With r2SCAN+D4, we obtain for Si₂IBr₄ (space group P1̄, no. 2) a calculated energy gap of 2.81 eV.

With r2SCAN+U, we obtain for Ba2WMoO6 (space group I4/mmm) a calculated energy gap of 1.11 eV.

With DFT-PBEsol, we obtain for rubidium gold selenide (RbAu₃Se₂) (space group P3̄m1, no. 164) a calculated energy gap of 1.07 eV.

Experiment gives Ge2Sb2Te4Se (alloy, R-3m) a band gap of 0.59 eV (film, FTIR reflectance and ellipsometry). With r2SCAN+D4, we obtain for hexagonal Ge₂Sb₂Te₄Se a calculated energy gap of 0.08 eV.

With DFT-HSE06, we obtain for KMn2NS (space group I4mm) a calculated energy gap of 1.70 eV.

Experiment gives BN (hexagonal, P63/mmc) a band gap of 5.97 eV (bulk). Calculations on BN (space group P63mc) with DFT-HSE06 yield a calculated energy gap of 6.91 eV.

With DD-r2SCANH, we obtain for bischofite (MgCl₂·6H₂O) a calculated energy gap of 8.91 eV.

Calculations on Al2HfO4Cl2 (space group I4/mmm) with DFT-HSE06 yield a calculated energy gap of 3.26 eV.

With DFT-HSE06, we obtain for zinc tungsten oxide (ZnW₂O₄) (space group Fd3̄m, no. 227) a calculated energy gap of 0.00 eV.

Calculations on MgF₂·5H₂O (space group P1̄, no. 2) with DD-r2SCANH yield a calculated energy gap of 10.92 eV.

Calculations on thallium thulium telluride (Tl₃TmTe₆) (space group C2/m, no. 12) with r2SCAN+rVV10 (remark: 4f levels left out) yield a calculated energy gap of 0.00 eV.

Calculations on BaAg₂SiTe₄ (space group I222, no. 23) with DFT-HSE06 yield a calculated energy gap of 0.18 eV.

With DFT-HSE06, we obtain for potassium titanium fluoride (K₂TiF₆) (space group Fm3̄m, no. 225) a calculated energy gap of 7.40 eV.

With DFT-HSE06, we obtain for potassium gold fluoride (KAuF₄) (space group I4/mcm, no. 140) a calculated energy gap of 4.61 eV.

Calculations on Cr₂SbAsO₆ (space group P3̄, no. 147) with DFT-r2SCAN yield a calculated energy gap of 2.42 eV.

Calculations on Lu₂O₂Te (space group P3̄m1, no. 164) with DFT-HSE06 yield a calculated energy gap of 1.05 eV.